In experiments on CdS (F-43m), the highest zone-centre phonon is 246 cm⁻¹ (film, 4.1 nm, 100 K, in situ resonant Raman). zinc blende CdS (-0.75% (110) biaxial strain) was studied in PBEsol (remark: without LO-TO splitting), where its top zone-centre optical mode equals 238 cm^-1.